Computed values

LuBiAl2O6 (space group R3), biaxially strained by +2.4% in the (0001) plane, cell otherwise fixed / PBE / calculated band gap Eg 2.9 eV
SrCaHf2O6 (space group P4/mmm), at 8 GPa / LDA / calculated band gap Eg 3.7 eV
AlB3N3Sb (space group P3m1) / r2SCAN+rVV10 / calculated band gap Eg 0.0 eV
Cr2SeTe (space group Amm2), -0.75% biaxial strain in the (100) plane / LDA / calculated band gap Eg 0.0 eV
ZnGeN2 (space group R3m), external pressure of 7.5 GPa / PBE / calculated band gap Eg 0.0 eV; vs expt.: ZnGeN2 (orthorhombic, Pna21) at ambient pressure: band gap = 3.3 eV (direct)
t-HfO2, biaxially strained by +1.5% in the (001) plane, cell otherwise fixed / PBE / calculated band gap Eg 4.4 eV; vs expt.: unstrained HfO2 (phase not stated): band gap = 5.78 eV
Y2ScInN4 (space group R3m), -3% biaxial strain in the (0001) plane / LDA / calculated band gap Eg 0.5 eV
ordered Hf0.25Ti0.75O2 (space group P2/m), -1% (100) biaxial strain / LDA / calculated band gap Eg 2.0 eV
ordered GeS0.25Te0.75 (space group Pm), ε_[001] = +1%, uniaxial / HSE06 / calculated band gap Eg 0.6 eV
CoCu (space group R-3m), -1.5% uniaxial strain along [11-20] / MS2 / calculated band gap Eg 0.0 eV
ordered Zr0.4Ti0.6N (space group C2/m), ε_[001] = +2.4%, uniaxial / WC / calculated band gap Eg 0.0 eV
cubic PbTiO3 (space group Pm-3m) / PBEsol0 / calculated band gap Eg 3.4 eV
GeSi2N4 (space group Cc), -2% (001) biaxial strain / PBEsol+D3(BJ) / calculated band gap Eg 3.4 eV
ordered In0.5Al0.5N (space group P3m1), ε_[0001] = +1.5%, uniaxial / HSE06 / calculated band gap Eg 1.6 eV; vs expt.: In0.5Al0.5N (alloy, wurtzite, P63mc): optical gap = 2.56 eV (film, sputtered on sapphire, degenerate n-type 10^20-10^21 cm-3, Burstein-Moss shifted)
YMn2Sb2 (space group P-3m1) / PBEsol / calculated band gap Eg 0.0 eV
NiAu2InSn (space group P3m1), external pressure of 4.5 GPa / PBE / calculated band gap Eg 0.0 eV
ordered Ge0.2Si0.8C (space group P3m1) / PBEsol / calculated band gap Eg 1.5 eV
Na8Ti3SnO12 (space group C2), external pressure of 8 GPa / LDA / calculated band gap Eg 3.1 eV
In2GaSb3 (space group Imm2), ε_[010] = -4.5%, uniaxial / r2SCAN / calculated band gap Eg 0.0 eV
W4Mo3 (space group Fmm2), -1.5% biaxial strain in the (001) plane, other dimensions held / PBEsol / calculated band gap Eg 0.0 eV
ordered Mg0.25Cd0.25Zn0.5O (space group P3m1), +0.75% (11-20) biaxial strain / PBE0@PBE / calculated band gap Eg 2.7 eV
ZnTe (space group F-43m) / HSE06@PBE / calculated band gap Eg 1.9 eV; vs expt.: band gap = 2.26 eV (298 K)
MoSeTe (space group P-6m2), +1% (0001) biaxial strain / optB88-vdW / calculated band gap Eg 0.5 eV
TiSnSe4, isolated sheet / HSEsol / calculated band gap Eg 0.0 eV
CuAu-ordered Ga0.5Al0.5As (space group P-4m2), -1.5% (001) biaxial strain / rSCAN / calculated band gap Eg 1.4 eV
SrNi2As2 (space group P4/nmm) / WC / calculated band gap Eg 0.0 eV; vs expt.: SrNi2As2 (I4/mmm): band gap = 0 eV (a metal, no gap)
ordered Sc0.25In0.25Al0.5N (space group Pm), +1% (100) biaxial strain / GW (G0W0 from PBE) / calculated band gap Eg 3.1 eV
LaHfNO2 (space group I212121) / SCAN / calculated band gap Eg 2.8 eV; vs expt.: LaHfNO2 (Pnma): band gap = 3.35 eV
γ-AlH3, ε_[100] = +2%, uniaxial / HSE06@PBE / calculated band gap Eg 4.2 eV; vs expt.: unstrained AlH3 (R-3c): optical gap = 3.72 eV (powder, UV-vis diffuse reflectance absorption edge)
NbN (space group I41md) / GLLB-SC / calculated band gap Eg 0.8 eV; vs expt.: NbN (Fm-3m): band gap = 0 eV (a metal, no gap)
Co2ZrSi2 (space group I4/mmm), -2.25% uniaxial strain along [110] / r2SCAN / calculated band gap Eg 0.0 eV
CdMnSe2 (space group C2/m), -1% (010) biaxial strain / PBE / calculated band gap Eg 0.4 eV